Computed values

1. wurtzite CdTe (P63mc): GGA-PBE atomic volume 36 Å3/atom; vs measured: CdTe (F-43m): volume 34.01 Å³/atom (diffraction)
2. PtTiMo6 (Pm-3, No. 200): PET-OMAD-S (machine-learned potential) Voigt–Reuss–Hill shear modulus 104.7 GPa, modulus of elasticity (Hill average) 274.9 GPa, elastic constant C11 435.9 GPa, elastic constant C12 148.5 GPa, elastic constant C44 84.58 GPa
3. AlGaIn2S6 (R3, No. 146), R3 configuration, 12% heteroatomic pairs: GGA-PBEsol relative energy vs. the R3 ordering with 75% heteroatomic pairs 0.590 meV/atom
4. cubic perovskite cesium tin bromide: GGA-PBE average electron effective mass 0.14 m₀
5. WC-type VN (P-6m2): vdW-DF-cx (remark: without LO-TO splitting) top zone-centre optical mode 608 cm^-1
6. TiNbPb2O6 (P4/mmm, No. 123): GGA-PBEsol N(E) within ~0.2 eV of E_F 0.231 states/eV per atom
7. SnGe2Si2 (R3m, No. 160): r2SCANh calculated minimum vertical band gap 0.466 eV
8. NaLaZr2O6 (P4/mmm): GGA-PBEsol (remark: doubtful) directional harmonic mean hole mass ⟨1/m_h*⟩⁻¹ 1.676 m₀
9. corundum-type indium oxide (R-3c, No. 167): r²SCAN atomic volume 13 Å3/atom; vs measured: volume 12.61 Å³/atom (diffraction)
10. L12 Fe3Ge: GGA-PBEsol total magnetic moment per atom 1.6 μB per atom; vs measured: net moment 1.65 μB/atom (by magnetisation measurements)
11. NiFeZnO4 (Imma, No. 74), (100) biaxial strain, ε = +1%: optB88-vdW N(E) within ~0.4 eV of E_F 0.470 states/eV per atom, largest on-site spin moment 1.360 Bohr magnetons
12. InScO3 (P63/mmc, No. 194): r²SCAN average electron effective mass 0.36 m₀
13. AlGaInAs3 (P3m1, No. 156), -0.75% [11-20] uniaxial strain: GGA-PBE (remark: without LO-TO splitting) top zone-centre optical mode 348 cm^-1
14. In3PAs2 (I-4m2, No. 119): PET-OMAD-S (machine-learned potential) B_0 56 GPa
15. Ba2RuSnO6 (P4/mmm): GGA-PBE atomic volume 14 Å3/atom
16. AgCu2Al3 (P2/m), +0.75% shear strain between [100] and [010]: EAM (force field) (remark: doubtful: it relaxed to a cell whose proportions differ from the given one's by over 8%) elastic strain energy 0.119 meV/atom, σ_shear 0.329 GPa